Computed values

MgCa2S3 (No. 164)
functional: MACE-MPA-0 (machine-learned potential)
atomic volume: 21 A^3/atom

GaInCdGeN4 (No. 82), -2% uniaxial deformation along [100]
functional: MACE-MPA-0 (machine-learned potential)
atomic volume: 14 A^3/atom

AlSBr (No. 12)
functional: rev-vdW-DF2
atomic volume: 26 A^3/atom

AlCu3Ni (No. 107), under 2.5 GPa
functional: DFT-PBEsol
atomic volume: 11 A^3/atom

CrCs2Br6 (No. 225), +2% uniaxial deformation along [110]
functional: PET-OMat-S (machine-learned potential)
atomic volume: 37 A^3/atom

TiMn2 (Fd-3m), spins tetrahedral
functional: DFT-PBEsol
atomic volume: 12 A^3/atom
observed: TiMn2 (P63/mmc): volume 13.27 Å³/atom (diffraction)

Co3PtNb2 (No. 166), -1% uniaxial deformation along [1-100]
functional: DFT-PBEsol
atomic volume: 13 A^3/atom

Sc3Ga2N5 (No. 12), +1% (010) biaxial strain
functional: DFT (r2SCAN)
atomic volume: 11 A^3/atom

Ga2In2BAs5 (No. 5)
functional: PET-OMAD-S+D3(BJ) (machine-learned potential)
atomic volume: 22 A^3/atom

BeNaAs (No. 194), +2% (10-10) biaxial strain
functional: DFT (r2SCAN)
atomic volume: 19 A^3/atom
observed: unstrained BeNaAs (P63/mmc): volume 18.85 Å³/atom (diffraction)

Co2AgTi (No. 123)
functional: mBEEF
remark: doubtful: it relaxed to a cell whose proportions differ from the given one's by over 8%
atomic volume: 14 A^3/atom

Au4TaMg3 (No. 123)
functional: DFT (LDA)
atomic volume: 17 A^3/atom

RhFeTi4 (No. 123)
functional: DFT-PBEsol
atomic volume: 14 A^3/atom

Ag (No. 139)
functional: DFT (r2SCAN)
atomic volume: 17 A^3/atom
observed: Ag (Fm-3m): volume 16.87 Å³/atom (diffraction)

thiourea phase I (CH4N2S)
functional: r²SCAN+D3(BJ)
atomic volume: 11 A^3/atom

In2CuPSe2 (No. 119)
functional: LAK
atomic volume: 26 A^3/atom

GaZn2Rh (No. 11), -0.5% (001) biaxial strain
functional: DFT-PBEsol
atomic volume: 14 A^3/atom

Pb2Sn3Si (No. 156)
functional: PET-OMAD-S (machine-learned potential)
atomic volume: 34 A^3/atom

Mo4Ir3Ni3 (P3m1)
functional: MACE-MPA-0 (machine-learned potential)
atomic volume: 14 A^3/atom

MnBaAs2 (No. 139), under 1.5 GPa
functional: SevenNet-0 (machine-learned potential)
atomic volume: 24 A^3/atom

Ba3SiF2 (No. 71)
functional: DFT (r2SCAN)
atomic volume: 28 A^3/atom

CoNb3 (No. 123)
functional: DFT (r2SCAN)
atomic volume: 16 A^3/atom

IrRu5 (Cmmm)
functional: DFT-PBEsol
atomic volume: 13 A^3/atom

MgCuMo2O8 (P2)
functional: DFT (r2SCAN)
atomic volume: 11 A^3/atom

TiSnSe (P4/nmm)
functional: PET-OMAD-S (machine-learned potential)
atomic volume: 20 A^3/atom

Ni2Se3S (No. 8)
functional: rev-vdW-DF2
atomic volume: 17 A^3/atom

ScAgS2O8 (C2/m)
functional: DFT-PBEsol
atomic volume: 14 A^3/atom

CoZr2As2 (No. 194)
functional: DFT-PBEsol
atomic volume: 17 A^3/atom

V2B (No. 140)
functional: DFT-PBEsol
atomic volume: 10 A^3/atom

BaYTi2O6 (P4/mmm)
functional: MACE-MPA-0 (machine-learned potential)
atomic volume: 12 A^3/atom

LiSb3O4Br2 (No. 38), +1% (100) biaxial strain
functional: DFT (r2SCAN)
atomic volume: 18 A^3/atom

LaSc3O6 (R-3)
functional: MACE-MPA-0 (machine-learned potential)
atomic volume: 14 A^3/atom